Simulation summary

Task: estimate the r2SCAN result for AlCa3N3 in P4/mmm, no. 123.
Answer: atomic volume 16.2 Å3/atom

Q: What does AM05 give for delta′-Ti2N in I41/amd?
A: The atomic volume is 12.3 Å3/atom.
In experiments on it, the volume is 12.58 Å³/atom (diffraction).

Task: estimate the WC result for Pt2LaSi2 in I4/mmm, no. 139.
Answer: atomic volume 18.1 Å3/atom

Q: What does r2SCAN give for MnFe2Zn4 in R-3m?
A: The atomic volume is 13.2 Å3/atom.

Q: What does vdW-DF-cx give for Cu5Ni in P-6m2, no. 187?
A: The atomic volume is 11.3 Å3/atom.

Task: estimate the HISS result for Ru4GeSi in P4/mmm, no. 123.
Answer: atomic volume 14.6 Å3/atom

Q: What does PET-OMat-S (machine-learned potential) give for MoHgN2 in P63mc, no. 186?
A: The atomic volume is 12.9 Å3/atom.

Task: estimate the TPSS result for CuIn in Cmcm, no. 63.
Answer: atomic volume 17.3 Å3/atom

Task: estimate the PBEsol+D3 result for Ag2BaGeS2Te2 in C2, no. 5.
Answer: atomic volume 25.1 Å3/atom

Q: What does PET-OMAD-S (machine-learned potential) give for Pd3ScMg2 in P4/mmm, no. 123?
A: The atomic volume is 16.2 Å3/atom.

Q: What does PBEsol give for PtLaGe2Si in I4mm, no. 107?
A: The atomic volume is 19.2 Å3/atom.

Q: What does rSCAN give for 3R-InAgO2?
A: The atomic volume is 14.8 Å3/atom.
In the lab, it shows a volume of 14.63 Å³/atom (diffraction).

Q: What does mBEEF give for Zn2CdBe2S5 in R3m, no. 160?
A: The atomic volume is 18.7 Å3/atom.

Task: estimate the SG4 result for BaPd2Cu3 in P6/mmm.
Answer: atomic volume 17.1 Å3/atom

Q: What does HSE06 give for Au2Ti in P2/m, no. 10?
A: The atomic volume is 17.3 Å3/atom.
In the lab, Au2Ti (I4/mmm) shows a volume of 16.74 Å³/atom (diffraction).

Task: estimate the PET-OMAD-S (machine-learned potential) result for Cd5MgS2Te4 in P3m1, no. 156.
Answer: atomic volume 30.6 Å3/atom